Simulation summary

Q: What does DFT (LDA) give for RbFeMo2O8 in P-3m1 (uniaxial ε_[1-100] = +3%, ε⊥ = 0)?
A: The total magnetic moment per atom is 0.08 Bohr magnetons per atom.

Q: What does DFT (LDA) give for SnSSe in Cm (ε_biax = +1% in the (001) plane)?
A: The theoretical Eg is 0.68 eV.
When SnSSe (alloy, P-3m1) is measured, the band gap is 1.59 eV (nanostructure, diffuse reflectance).

Q: What does vdW-DF2 give for ZnGeN2 in R-3m?
A: The average volume per atom is 10.8 Å³ per atom.
Measurements on ZnGeN2 (Pna21) find a volume of 11.40 Å³/atom (diffraction).

Q: What does DFT-PBE give for Sm2Cr2Fe15 in R-3m?
A: The unit-cell edge length a is 8.371 Å and the unit-cell edge length c is 12.45 Å.

Task: estimate the rSCAN result for LaYO3 in P3m1 (at 10 GPa).
Answer: theoretical smallest direct gap 4.857 eV

Task: estimate the DFT-r2SCAN result for rhombohedral Ba2BiSbO6.
Answer: average volume per atom 15.7 Å³ per atom
In the lab, it shows a volume of 15.66 Å³/atom (diffraction).

Task: estimate the DFT-r2SCAN result for Sr4FeNbO8 in Cmmm.
Answer: total magnetic moment per atom 0.00 Bohr magnetons per atom

Task: estimate the PET-MAD-S 1.6 (machine-learned potential) result for ScYAlN3 in P3m1 (remark: without LO-TO splitting).
Answer: maximum zone-center phonon frequency (no LO-TO splitting) 705 cm⁻¹

Q: What does HSE06@PBE give for β-Ga2O3 in C2/m (ε_biax = +1% in the (001) plane)?
A: The theoretical smallest direct gap is 3.497 eV.
When unstrained Ga2O3 (β, monoclinic, C2/m) is measured, the smallest direct gap is 4.76 eV.

Task: estimate the SCAN result for Cs3Sr in Pm-3m (on the lattice of Rb3Sr).
Answer: mean density of states in a window of roughly ±0.2 eV centred on EF 1.280 states/eV per atom and mean Fermi speed 3.045 10⁵ m/s

Q: What does DFT-PBEsol give for AlB2-type HfB2 (uniaxial [0001] strain of -1.5%)?
A: The mean strain normal to the load axis is 0.303 %.

Q: What does DFT-PBE give for CdSc2O4 in Fd-3m (remark: doubtful: it includes the strain energy of another functional's geometry)?
A: The formation energy per atom is -2.82 eV/atom.

Q: What does DFT-PBEsol give for cristobalite-type BPO4 in I-4?
A: The static εr is 4.9.

Task: estimate the DFT-PBE result for Ti2HfCN2 in Immm (at 12 GPa).
Answer: average volume per atom 10.2 Å³ per atom

Q: What does HSE06@PBE give for GeSi5N8 in I-4?
A: The theoretical Eg is 5.06 eV.

Q: What does DFT-HSE06 give for a free-standing 2D crystal of Sn2SiS6?
A: The VBM depth below vacuum is 7.25 eV.

Task: estimate the DFT-PBE result for Sc5PtSb3 in P6_3/mcm.
Answer: mass density 6.658 g cm⁻³, mean nearest-neighbour distance 2.878 Å, unit-cell edge length a 8.715 Å, unit-cell edge length c 5.954 Å and mean distance between the platinum site and the 6 closest atoms 2.735 Å

Q: What does PBE+D3(BJ) give for CuAsBr4 in C2/m (at 1 GPa)?
A: The unit-cell edge length a is 12.15 Å, the b-axis length is 3.737 Å, the unit-cell edge length c is 6.612 Å, the mass density is 5.119 g cm⁻³, the mean nearest-neighbour distance is 2.629 Å and the shortest Br nearest-neighbour distance is 2.595 Å.

Task: estimate the PBE+U result for Gd2PrRu in Pnma.
Answer: average volume per atom 28.5 Å³ per atom

Q: What does GLLB-SC give for Cd2SSe in R3m (at 3 GPa)?
A: The theoretical smallest direct gap is 1.678 eV.

Task: estimate the EAM (force field) result for Re in P6_3/mmc (uniaxial [0001] strain of +1%).
Answer: lowest optical-branch frequency at the BZ center (negative for an imaginary mode) 86.72 cm⁻¹

Q: What does DFT-PBEsol give for vacancy-ordered double perovskite Cs2TeCl6 in Fm-3m?
A: The static εr is 7.4.

Task: estimate the DFT-PBE result for W3Mo2 in Fmmm (-3.6% biaxial strain in the (100) plane).
Answer: average volume per atom 15.3 Å³ per atom

Q: What does DFT-PBE give for RuFeAl2 in P4/mmm (at 2 GPa)?
A: The mean density of states in a window of roughly ±0.2 eV centred on EF is 0.918 states/eV per atom, the mean Fermi speed is 3.517 10⁵ m/s and the spin polarization P close to the Fermi level is -48.41 %.